DFT results

Calculations on ICl (P2$_{1}$/c) with HSE06 hybrid DFT yield a computed least direct gap of 2.86 eV.
Calculations on CdB$_{2}$O$_{4}$ (C2/c) with HSE06 hybrid DFT yield a computed least direct gap of 5.63 eV.
Calculations on CuInS$_{2}$ (Pna2$_{1}$) with HSE06 hybrid DFT yield a computed least direct gap of 1.22 eV. In experiments on CuInS2 (I-42d), the band gap is 1.53 eV (bulk).
With HSE06 hybrid DFT, we obtain for K3 Pr1 S3 (R3c, #161) (remark: 4f levels left out) a computed least direct gap of 3.27 eV.
Calculations on KLuBeF$_{6}$ (P2$_{1}$/m) with HSE06 hybrid DFT yield a computed least direct gap of 9.73 eV, a density of 4.73 g/cm³ and an energy above competing phases of -13 meV/atom.
Calculations on CsNiCl$_{3}$ (P6$_{3}$/mmc) with r²SCAN+U yield a computed least direct gap of 3.45 eV. As measured, it has an optical gap of 3.51 eV (powder, diffuse reflectance).
With r²SCANh, we obtain for MgZnBe$_{2}$Se$_{4}$ (I$\bar{4}$2m) a computed least direct gap of 3.79 eV, a density of 4.25 g/cm³ and an energy above competing phases of 58 meV/atom.
Calculations on Li$_{5}$CuO$_{3}$ (Cmme) with HSE06 hybrid DFT yield a computed least direct gap of 3.02 eV.
With HSE06 hybrid DFT, we obtain for Pt$_{2}$ZrF$_{8}$ (I422) a computed least direct gap of 3.16 eV.
With HSE06 hybrid DFT, we obtain for BaGa2GeS6 (P1) a computed least direct gap of 3.85 eV. As measured, BaGa2GeS6 (trigonal, R3) has a band gap of 3.26 eV.
With HSE06 hybrid DFT, we obtain for CaHfN$_{2}$ (I4$_{1}$/amd) a computed least direct gap of 1.08 eV and a density of 7.95 g/cm³.
With HSE06 hybrid DFT, we obtain for CuSbCl$_{6}$ (R3) a computed least direct gap of 1.57 eV.